NiRu₂Nb (space group P4/mmm, #123), substitutional Hf on the Nb site (Hf_Nb), 1 in 8
functional: r²SCAN
substitutional energy: -0.33 eV

BiSbSeTe₂ (space group R-3m, #166), sheet, 3 layers
functional: r²SCAN+D3(BJ)
cleavage energy: 0.33 J m⁻²

GaPd₃Ca₂ (space group R-3m, #166), neutral Pd monovacancy (V_Pd), 24-atom cell, from the pure elements
functional: PET-MAD-S 1.6 (machine-learned potential)
formation enthalpy: 2.06 eV

wurtzite cadmium monosulfide, substitutional Hg on the Cd site (Hg_Cd), 1 in 18
functional: HSE06
calculated largest energy gap near the Fermi level: 2.065 eV
calculated gap between the highest occupied and lowest unoccupied levels: 2.065 eV
measured: undoped CdS (P63mc): band gap 2.5 eV

RbAg3Se2 (space group P-3m1), neutral Se interstitial, 36-atom cell
functional: r²SCAN
maximum host-atom displacement: 0.193 Å

AuAsO4 (space group I-4), (100) surface, 12.1 Å film
functional: r²SCAN
ionisation energy: 8.24 eV

Zn₄CdMgS₆ (space group P3m1, #156), neutral Zn monovacancy (V_Zn) (site 2 of 4), 36-atom cell, from the pure elements
functional: r²SCAN+D3(BJ)
remark: doubtful: it includes the strain energy of another functional's geometry
formation enthalpy: 4.78 eV

Pd₂ScMg₂(0001) slab (space group P-3m1, #164), 11.0 Å film
functional: r²SCAN
mean NN distance: 2.729 Å
z_max − z_min of the slab's atomic positions: 9.331 Å
smallest interatomic separation: 2.726 Å

MgCd3Hg2S6 (space group Cm), Al substituting for Hg (site 1 of 2), 1 in 6
functional: PBEsol
substitutional energy: -1.36 eV

In3AlAs4 (space group P-4m2), Ga substituting for In (site 1 of 2), 1 in 12
functional: HISS
calculated largest energy gap near the Fermi level: 1.389 eV
calculated gap between the highest occupied and lowest unoccupied levels: 1.389 eV

Si₃Ge₂Sn (space group Pm, #6), neutral Ge monovacancy (V_Ge) (next to 1 Si and 3 Sn), 24-atom cell, from the pure elements
functional: HSE06
remark: doubtful: it includes the strain energy of another functional's geometry
formation enthalpy: 1.83 eV

Al₈Fe₄Lu (space group I4/mmm, #139), neutral Fe monovacancy (V_Fe), 26-atom cell, from the pure elements
functional: r²SCAN
formation enthalpy: 1.98 eV

Si₈C₇Ge (space group F-43m, #216), substitutional B on the C site (B_C) (site 2 of 2), 1 in 28
functional: r²SCAN+D3(BJ)
remark: doubtful
total magnetization of the cell: 0.250 Bohr magnetons
maximum site-projected spin moment: 0.020 Bohr magnetons

Al₄W (space group P1, #1)
functional: r²SCAN
D(E) averaged from about 0.4 eV below to about 0.4 eV above EF: 0.305 states/eV per atom

Co₂TiZr₃Ge₂ (space group Pm, #6)
functional: r²SCAN
remark: doubtful: the cell and its end members may not have kept one structure
Zr₂CoGe–Ti₂CoGe mixing energy (Pmc21 endmembers as reference): 11.43 meV per atom

Ga₂ZnPdSc₄, (11-20) film, about 9 Å thick ({110} on the underlying cubic axes)
functional: PBEsol
lattice parameter a: 8.076 Å
b: 8.088 Å
mean NN distance: 2.754 Å
out-of-plane distance between the outermost atoms: 7.269 Å

ordered Sc₀.₂In₀.₈N (space group Cm, #8), substitutional Sn on the In site (Sn_In) (site 4 of 4), 1 in 12
functional: PBEsol
substitutional energy: 0.09 eV

Al₄Y₅La (space group P4/mmm, #123)
functional: MACE-MPA-0 (machine-learned potential)
ΔEf: -0.34 eV/atom

AlZnPt₂Co₂Hf₂ (space group P-4m2, #115)
functional: PBEsol
lattice parameter a: 4.391 Å
unit cell dimension c: 6.148 Å

Ca2Ir2GaAl (space group C2/c), (001) surface, 6.2 Å film
functional: SG4
electron work function: 3.57 eV

Na2YTlBr6 (space group R3), Co substituting for Tl, 1 in 4
functional: HSE06
calculated largest energy gap near the Fermi level: 2.738 eV
calculated gap between the highest occupied and lowest unoccupied levels: 2.738 eV
total magnetization of the cell: 2 Bohr magnetons
maximum site-projected spin moment: 1.953 Bohr magnetons

SrP2 (space group P21/c), (001) surface, 5.9 Å film
functional: PET-OMat-S (machine-learned potential)
γ_surf: 0.47 J m⁻²

Ir2PdSi2 (space group P4/mbm), neutral Si vacancy, 40-atom cell
functional: r²SCAN+SOC
D(E) averaged from about 0.4 eV below to about 0.4 eV above EF: 0.378 states/eV per atom

ZnBa₂H₆ (space group Fmmm, #69)
functional: r²SCAN
calculated electronic band gap: 2.12 eV